{"formula": "In2GaAlTe4", "sg": "I-42m", "case": "lead substituting for indium, on 1 of 8 sublattice sites", "xc": "SevenNet-l3i5 (machine-learned potential)", "remark": "doubtful: the cell's symmetry or starting geometry may have kept it from a lower structure", "substitution energy E_sub [eV]": 0.07}
{"formula": "Zr2PtGe(010)", "sg": "P2_1/m", "case": "5.9 Å thin film", "xc": "HISS+SOC", "D(E) averaged from about 0.2 eV below to about 0.2 eV above EF [states/eV per atom]": 0.542}
{"formula": "In5P3S3", "sg": "Pm", "xc": "DD-r²SCANH", "calculated maximum gap around the Fermi energy [eV]": 1.979, "calculated occupied-unoccupied gap [eV]": 1.979}
{"formula": "K2RuBr6", "sg": "C2/m", "xc": "v2-sregTM", "net magnetization [μB per atom]": 0.22}
{"formula": "Ir2Ga", "sg": "P2/m", "xc": "hybrid DFT (HSE06)", "D(E) averaged from about 0.4 eV below to about 0.4 eV above EF [states/eV per atom]": 0.362}
{"formula": "Zr2Co2Al", "sg": "Immm", "case": "(010) surface, 10.4 Å film", "xc": "DFT (r2SCAN)", "surface energy γ [J/m2]": 2.19}
{"formula": "YB2C2(101)", "sg": "I4/mcm", "case": "10.6 Å thin film", "xc": "TASK", "D(E) averaged from about 0.2 eV below to about 0.2 eV above EF [states/eV per atom]": 0.177}
{"formula": "Y3Ag8", "case": "(001)-cut slab, parent-cubic {210} orientation, thickness of about 11 Å, with replacement of the outermost silver by copper", "xc": "HSE12s", "D(E) averaged from about 0.2 eV below to about 0.2 eV above EF [states/eV per atom]": 0.436}
{"formula": "Ga3Al2As3Sb2", "sg": "Cm", "case": "(010) surface, 6.2 Å film", "xc": "HISS+SOC", "calculated bandgap [eV]": 0.88}
{"formula": "β-TiCu4", "xc": "HISS", "D(E) averaged from about 0.4 eV below to about 0.4 eV above EF [states/eV per atom]": 0.293}
{"formula": "Ba2TaRuO6", "sg": "P4/mmm", "xc": "PBEsol+DMFT", "largest local d moment surviving at long times in the paramagnet [Bohr magnetons]": 0.513, "maximum equal-time d-shell moment [Bohr magnetons]": 1.354}
{"formula": "La2Ir4AlSn3", "sg": "P-4m2", "case": "neutral H interstitial, 30-atom cell", "xc": "BEEF-vdW", "D(E) averaged from about 0.4 eV below to about 0.4 eV above EF [states/eV per atom]": 0.585}
{"formula": "Ca2NCl", "sg": "P63/mmc", "case": "neutral Cl vacancy, 32-atom cell", "xc": "DFT (r2SCAN)", "net magnetic moment of the simulation cell (spin only) [Bohr magnetons]": 1, "largest local spin magnetic moment μ_spin [Bohr magnetons]": 0.017}
{"formula": "Ag2TeS", "sg": "Pc", "case": "neutral silver monovacancy (next to 3 Ag, 1 S and 2 Te), 32-site supercell, all Δμ = 0 relative to the elemental phases", "xc": "DFT-PBEsol", "energy of formation [eV]": 0.28}
{"formula": "TiRuRhZn(110)", "sg": "P4mm", "case": "6.5 Å thin film", "xc": "DFT (LDA)", "remark": "doubtful: it includes the strain energy of another functional's geometry", "surface energy γ [J/m2]": 2.66}
{"formula": "Ba3Y4O9", "sg": "R3", "measured": "band gap = 5.59 eV (powder, diffuse reflectance)", "xc": "hybrid DFT (HSE06)", "calculated maximum gap around the Fermi energy [eV]": 4.932, "calculated occupied-unoccupied gap [eV]": 4.932}
{"formula": "Pb2Sn2SeTe3(010)", "sg": "C2/m", "case": "8.9 Å thin film", "xc": "DFT-PBEsol", "conduction band minimum below the vacuum level [eV]": 3.94}
{"formula": "silver tetrabromomercurate(II) (Ag2HgBr4)", "sg": "I-4", "xc": "DFT-PBEsol", "electron effective mass m* [m_0]": 0.23}
{"formula": "CsCl-type PdMg", "xc": "MS1", "D(E) averaged from about 0.4 eV below to about 0.4 eV above EF [states/eV per atom]": 0.374}
{"formula": "La3Ga3Al8", "sg": "Immm", "case": "Sn substituting for Ga (10-fold site), 1 in 9", "xc": "hybrid DFT (HSE06)", "substitution energy E_sub [eV]": 0.45}
{"formula": "Hf2Si", "case": "(10-10) film, about 12 Å thick, with Ti for the outermost Hf", "xc": "hybrid DFT (HSE06)", "D(E) averaged from about 0.2 eV below to about 0.2 eV above EF [states/eV per atom]": 0.435, "spin polarization around the Fermi energy [%]": -16.79, "largest local spin magnetic moment μ_spin [Bohr magnetons]": 1.245}
{"formula": "Rh3Al4(0001)", "sg": "R-3m", "case": "20.2 Å thin film", "xc": "hybrid DFT (HSE06)", "remark": "doubtful: it includes the strain energy of another functional's geometry", "surface energy γ [J/m2]": 1.59}
{"formula": "Ba3In2O4S2(101)", "sg": "I4/mmm", "case": "8.4 Å thin film", "xc": "optPBE-vdW", "remark": "doubtful: it includes the strain energy of another functional's geometry", "surface energy γ [J/m2]": 0.80}
{"formula": "ScHf4N4", "sg": "I4/m", "xc": "DFT-PBEsol", "V/N [Å3/atom]": 12.7}
{"formula": "SrVO3(010)", "sg": "P2_1/m", "case": "4.0 Å thin film", "xc": "DFT (r2SCAN)", "valence band maximum below the vacuum level [eV]": 3.20}
{"formula": "RaI4", "sg": "P-1", "xc": "DFT (r2SCAN)", "a [Å]": 5.950, "cell length b [Å]": 8.834, "c-axis lattice parameter [Å]": 9.381, "density [g/cm3]": 5.279, "average nearest-neighbor distance [Å]": 3.192, "⟨dNN⟩ for I [Å]": 3.090}
{"formula": "Co3Zn2Ge2", "case": "(0001)-cut slab, about 13 Å thick, orientation given in the ordered crystal's axes, with mercury in place of the outermost zinc", "xc": "DFT-PBEsol", "average nearest-neighbor distance [Å]": 2.430, "geometric thickness (center to center of the outermost atoms) [Å]": 12.43, "substituent–host nearest-neighbor distance in the film [Å]": 2.739}
{"formula": "Y8C4Bi(110)", "sg": "C2/m", "case": "3.5 Å thin film", "xc": "PET-OMat-S (machine-learned potential)", "surface energy γ [J/m2]": 0.85}
{"formula": "NbRhAs2", "sg": "Pnma", "xc": "DFT (r2SCAN)", "E_f [eV/atom]": -0.66}
{"formula": "SrCr2As2", "sg": "I4/mmm", "case": "neutral Sr vacancy, 25-atom cell", "xc": "vdW-DF-C09", "remark": "not the ground state", "D(E) averaged from about 0.4 eV below to about 0.4 eV above EF [states/eV per atom]": 0.663, "spin polarization around the Fermi energy [%]": -14.14, "net magnetic moment of the simulation cell (spin only) [Bohr magnetons]": 24.71, "largest local spin magnetic moment μ_spin [Bohr magnetons]": 2.608}
{"formula": "Zr4Ru7Ge6", "sg": "Im-3m", "case": "neutral ruthenium monovacancy (12-fold site), 34-atom supercell", "xc": "r²SCAN+D3(BJ)-ATM", "D(E) averaged from about 0.4 eV below to about 0.4 eV above EF [states/eV per atom]": 0.525}
{"formula": "FrScSe2", "sg": "P6_3/mmc", "xc": "hybrid DFT (HSE06)", "calculated bandgap [eV]": 2.26}